Simulation summary

Task: estimate the rev-vdW-DF2 result for titanium cobalt hydride (Ti2CoH2) in I4/mmm, No. 139.
Answer: magnetic moment per atom 0.16 μB per atom

Q: What does r²SCAN give for ordered CsSr0.5Ca0.5IBr2 in I4/mmm, No. 139 (on the lattice of Cs2SrMnI2Br4)?
A: The theoretical smallest direct gap is 4.924 eV.

Q: What does PET-OMat-S (machine-learned potential) give for intermetallic Nb2PtAl3 in P63/mmc, No. 194 (remark: without LO-TO splitting)?
A: The highest Γ-point phonon frequency is 516 cm^-1.

Q: What does MS2 give for intermetallic LiYPtSn in F-43m, No. 216 (remark: doubtful)?
A: The average electron effective mass is 1.07 m_0.

Q: What does HISS give for Hf3ZrCN3 in Pmm2, No. 25 (remark: doubtful: the k-mesh, or the interpolation on it, may be too coarse)?
A: The DOS near E_F (about ±0.2 eV) is 0.228 states/eV per atom.

Experiment gives CuInTe2 (I-42d) a formation enthalpy of -107.1 kJ/mol.
Q: What does rev-vdW-DF2 give for copper indium telluride (CuInTe2) in R3m, No. 160 (remark: doubtful: it includes the strain energy of another functional's geometry)?
A: The E_form is -0.16 eV per atom.

Task: estimate the HSE06+D3 result for ordered MgBr0.5I1.5 in Pm, No. 6.
Answer: lowest optical phonon frequency at Γ (imaginary shown as negative) 64.07 cm^-1

Task: estimate the r²SCAN result for ZrIrGe in P-62m.
Answer: mean atomic volume 16.7 Å³/atom

Q: What does GGA-PBEsol give for wurtzite BeO in P63mc (+2% biaxial strain in the (10-10) plane, other dimensions held)?
A: The strain energy is 8.518 meV per atom and the mean in-plane stress σ_∥ (positive = tensile) is 10.02 GPa.

Task: estimate the r²SCAN result for beta-TeO3 (at 4 GPa).
Answer: incompressibility 135 GPa

Task: estimate the GGA-PBEsol result for ordered Cd0.5Zn0.5SnAs2 in I-4, No. 82.
Answer: stiffness matrix element C44 37.05 GPa, Voigt-Reuss-Hill Poisson ratio ν_VRH 0.294, aggregate compressional wave velocity V_P 4.105 km/s, transverse acoustic velocity v_T in polycrystalline form 2.217 km/s and θ_D from the mean sound velocity 247.3 K

Q: What does HSE06 give for Al3BN2P2 in P-4m2?
A: The theoretical bandgap is 1.06 eV.

Task: estimate the GGA-PBEsol result for GaAl5Sb6 in C222.
Answer: mean atomic volume 29.2 Å³/atom

Task: estimate the r²SCAN result for ordered Mg2Zn0.5Hg1.5La in Amm2, No. 38.
Answer: mean atomic volume 24.7 Å³/atom

Q: What does MACE-MPA-0 (machine-learned potential) give for K2SbBr5 in C2?
A: The Voigt–Reuss–Hill shear modulus is 2.96 GPa, the Hill-averaged Young's modulus is 7.98 GPa, the Voigt-Reuss-Hill Poisson ratio ν_VRH is 0.350, the aggregate compressional wave velocity V_P is 2.159 km/s, the transverse acoustic velocity v_T in polycrystalline form is 1.036 km/s and the θ_D from the mean sound velocity is 97.36 K.

Q: What does PBEsol+D3(BJ) give for In3Ga3S3Te2Se in P31m, No. 157?
A: The incompressibility is 35 GPa.

Task: estimate the mTASK result for In6P2As3Sb in Pmm2.
Answer: theoretical bandgap 0.41 eV

Task: estimate the revPBE0 result for ordered SnS0.25Se0.25Te0.5 in R3m, No. 160 (+2.4% biaxial strain in the (11-20) plane) (remark: doubtful: the cells may differ in a second way, such as a distortion that only some of them made, so their differences needn't come from the stated change).
Answer: theoretical bandgap 1.01 eV

Q: What does rigid-ion Morse (force field) give for magnesium zinc oxide (Mg5ZnO6) in P4/mmm, No. 123 (at 6 GPa)?
A: The mean atomic volume is 9.1 Å³/atom.

Task: estimate the GAM result for magnesium calcium selenide (MgCaSe2) in R3m, No. 160.
Answer: E_form -1.09 eV per atom

Task: estimate the r²SCAN result for intermetallic NiPt2Au9 in C2/m, No. 12 (+3% biaxial strain in the (001) plane, other dimensions held).
Answer: DOS near E_F (about ±0.4 eV) 0.562 states/eV per atom, strain energy 30.32 meV per atom and mean in-plane stress σ_∥ (positive = tensile) 8.880 GPa

Task: estimate the GGA-PBEsol result for ordered In0.25Al0.75P0.5Sb0.5 in Cm, No. 8 (+2.25% shear strain between [010] and [001]) (remark: without LO-TO splitting).
Answer: highest Γ-point phonon frequency 388 cm^-1

Q: What does optB86b-vdW give for intermetallic TiNiCuAl in F-43m, No. 216 (-1% biaxial strain in the (001) plane)?
A: The DOS near E_F (about ±0.2 eV) is 0.516 states/eV per atom, the mean magnitude of the group velocity on the Fermi surface is 3.093 10⁵ m/s, the strain energy is 1.262 meV per atom and the mean in-plane stress σ_∥ (positive = tensile) is -1.444 GPa.

Q: What does HSE06 give for thallium indium fluoride (Tl3InF4) in I4mm, No. 107?
A: The theoretical bandgap is 2.51 eV.

Task: estimate the SevenNet-0 (machine-learned potential) result for strontium rhodium germanide (SrRhGe3) in I4mm, No. 107 (at 2.5 GPa) (remark: without LO-TO splitting).
Answer: highest Γ-point phonon frequency 218 cm^-1

Q: What does PET-OMAD-S (machine-learned potential) give for intermetallic ZrAgAl2 in P4/mmm, No. 123?
A: The stiffness matrix element C44 is 71.58 GPa, the Voigt-Reuss-Hill Poisson ratio ν_VRH is 0.283, the aggregate compressional wave velocity V_P is 5.388 km/s, the transverse acoustic velocity v_T in polycrystalline form is 2.963 km/s and the θ_D from the mean sound velocity is 379.8 K.

Q: What does GGA-PBEsol give for intermetallic Zr2AgGa in Pmm2, No. 25?
A: The DOS near E_F (about ±0.2 eV) is 0.709 states/eV per atom, the mean magnitude of the group velocity on the Fermi surface is 2.906 10⁵ m/s, the Drude plasma energy ħω_p averaged over directions is 3.364 eV and the ρ_0λ averaged over transport directions is 16.34 10⁻¹⁶ Ω m².

Measurements on MnCo2Ge (L21, Fm-3m) at ambient pressure find an ordered moment of 3.6 μB (for Mn).
Task: estimate the HISS result for manganese cobalt germanide (MnCo2Ge) in Fm-3m, No. 225 (at 7.5 GPa) (remark: doubtful: the run may have ended in a false, metastable or unconverged electronic or spin state).
Answer: DOS near E_F (about ±0.2 eV) 0.547 states/eV per atom, near-E_F spin polarization -49.75 % and largest single-site spin moment (m_max) 3.777 μ_B

Experimentally, ZnSiP2 (I-42d) has a band gap of 2.07 eV (experimental pseudodirect gap quoted from Landolt-Börnstein).
Task: estimate the PBEsol0 result for chalcopyrite ZnSiP2 in I-42d, No. 122.
Answer: theoretical bandgap 2.56 eV

Task: estimate the optPBE-vdW result for TiZnGa in P-6m2 (remark: without LO-TO splitting).
Answer: highest Γ-point phonon frequency 250 cm^-1

Q: What does r2SCAN+D3(BJ)-ATM give for intermetallic RuCuGaAl in F-43m, No. 216?
A: The mean atomic volume is 13.1 Å³/atom.

Q: What does LDA give for Ag2CuAsTe4 in I-4, No. 82 (+2% biaxial strain in the (110) plane)?
A: The mean atomic volume is 29.1 Å³/atom.